With GLLB-SC, we obtain for RbAgIn2Br8 (space group P-1) (at 2 GPa) a mean electron mass of 0.41 m_e.
Calculations on orthorhombic MgSiN₂ (+0.5% biaxial strain in the (010) plane) with PBE yield a longest distance from N to its first shell of neighbours of 1.774 Å and a strain normal to the (010) plane of -0.405 %.
With PBE, we obtain for the tantalum tungsten nitride TaWN₂ (space group P3m1) a density of 12.96 g/cm³, a mean distance to the nearest neighbour of 1.980 Å, a lattice constant a of 3.053 Å, a lattice constant c of 12.46 Å and a mean distance from the W site to its 4 nearest neighbours of 2.062 Å.
With PBEsol, we obtain for FeMn₂SSe₂ (space group P3m1) a net moment of 1.65 μB/atom.
With PET-MAD-S 1.6 (machine-learned potential), we obtain for BaNi2PAs (space group I4mm) (-0.5% biaxial strain in the (001) plane) an energy relative to the unstrained cell of 0.335 meV/atom and a mean in-plane stress, positive in tension of -0.552 GPa.
With r²SCAN, we obtain for GeSi₇ (space group C2/m) (-1.5% biaxial strain in the (010) plane) a longest distance from Ge to its first shell of neighbours of 2.376 Å and a strain normal to the (010) plane of 0.755 %.
Calculations on wurtzite BeO (-1.5% uniaxial strain along [0001]) with Tersoff (force field) yield a volume of 7.3 Å³/atom. As measured, unstrained BeO (P63mc) has a volume of 6.90 Å³/atom (diffraction).
Calculations on ScYSi₂O₇ (space group C2) with MACE-MPA-0 (machine-learned potential) yield a volume of 12.5 Å³/atom.
Calculations on Ga₄SbP₃ (space group P-43m) with SCAN (remark: doubtful: it includes the strain energy of another functional's geometry) yield an energy of formation of -0.32 eV/atom.
Calculations on the zinc nickel oxide ZnNi₂O₄ (space group Fd-3m) with r²SCAN yield a density of states within about 0.4 eV of the Fermi level of 0.448 states/eV per atom, a spin polarisation near the Fermi level of 99.96 % and a largest spin moment on one atom of 0.951 μB.
With LDA, we obtain for NbWS4 (space group P-6m2) (remark: doubtful: it includes the strain energy of another functional's geometry) an energy of formation of -1.12 eV/atom.
With LDA, we obtain for Zn2HgS2Se (space group Cm) (remark: doubtful) a mean electronic relative permittivity of 8.161 and a long-wavelength refractive index (mean over directions) of 2.857.
Calculations on SiGe₅P₈ (space group Pm) with AM05 yield a volume of 22.5 Å³/atom.
Calculations on the tungsten molybdenum oxide W₂MoO₉ (space group P-3m1) (+1.5% biaxial strain in the (0001) plane) with PET-MAD-S 1.6 (machine-learned potential) yield a volume of 13.8 Å³/atom.
With PBE, we obtain for Cu3Au-type SnPt₃ a volume of 16.7 Å³/atom. Experiment gives it a volume of 16.00 Å³/atom (diffraction).
Calculations on the tungsten molybdenum oxide WMoO₆ (space group P4mm) with PBEsol yield an energy of formation of -2.10 eV/atom.
Calculations on SrKCO₃F (space group P-6m2) (+2% biaxial strain in the (0001) plane) with PBE yield a mean electron mass of 0.61 m_e.
With PBEsol+SOC, we obtain for the hafnium zirconium nitride HfZrN₂ (space group P4/mmm) (-2% uniaxial strain along [100]) a calculated band gap of 0.00 eV.
Calculations on vaesite (NiS₂) with r²SCAN yield a volume of 14.6 Å³/atom. In the lab, it shows a volume of 15.24 Å³/atom (135 K, diffraction).
Calculations on the tin antimonide SnSb (space group P-6m2) with LAK yield a volume of 29.5 Å³/atom. Experimentally, SnSb (Fm-3m) has a volume of 28.79 Å³/atom (diffraction).
With PET-MAD-S 1.6 (machine-learned potential), we obtain for the mercury titanium oxide HgTiO₃ (space group R-3c) (+2% uniaxial strain along [1-100]) an energy relative to the unstrained cell of 3.251 meV/atom and a uniaxial stress, positive in tension of 4.564 GPa.
With LDA (VWN), we obtain for antiperovskite Fe3RhN (space group Pm-3m) (-0.5% biaxial strain in the (001) plane) a net moment of 1.61 μB/atom. As measured, unstrained Fe3RhN (Pm-3m) has a saturation moment per atom of 1.66 μB (powder, saturation magnetisation).
Calculations on a nanosheet of manganese bismuth telluride MnBi₂Te₄ with RPBE yield a calculated band gap of 0.78 eV.
Calculations on the titanium niobium nitride TiNb₂N₃ (space group P-3m1) (on the lattice of ZrNb2N3) with PBEsol yield a density of states within about 0.2 eV of the Fermi level of 0.493 states/eV per atom.
With PBE, we obtain for the tantalum lead sulfide TaPbS₂ (space group P6₃/mmc) a volume of 22.2 Å³/atom.
Calculations on TiZrLi₄Si₂O₁₀ (space group P4mm) with HSE06 yield a calculated band gap of 5.15 eV.
Calculations on the tungsten tin silicide WSnSi (space group Cm) with PET-OMAD-S (machine-learned potential) yield a volume of 16.3 Å³/atom.
With MACE-MPA-0 (machine-learned potential), we obtain for Ga3AlP3As (space group Cm) (-3% uniaxial strain along [010]) a volume of 21.2 Å³/atom.
With r²SCAN, we obtain for GeBi₂Te₄ (space group I-4m2) (remark: doubtful: it includes the strain energy of another functional's geometry) an energy of formation of -0.05 eV/atom. Measurements on GeBi2Te4 (R-3m) find a formation enthalpy of -149.8 kJ/mol, or -0.2218 eV/atom (298 K, EMF).
With GFN1-xTB (tight binding), we obtain for the indium gallium nitride InGaN₂ (space group Cm) (-3% uniaxial strain along [001]) a volume of 14.7 Å³/atom.
Calculations on the bismuth selenide Bi₂Se₃ (space group Pnma) (at 6 GPa) with HSE06 yield a calculated smallest direct gap of 1.172 eV. Experimentally, Bi2Se3 (rhombohedral, R-3m) at ambient pressure has a band gap of 0.3 eV (single crystal).
Calculations on the gallium aluminum nitride GaAlN₂ (space group P3m1) (-1.6% biaxial strain in the (0001) plane) with PET-OMat-S (machine-learned potential) yield a volume of 10.9 Å³/atom.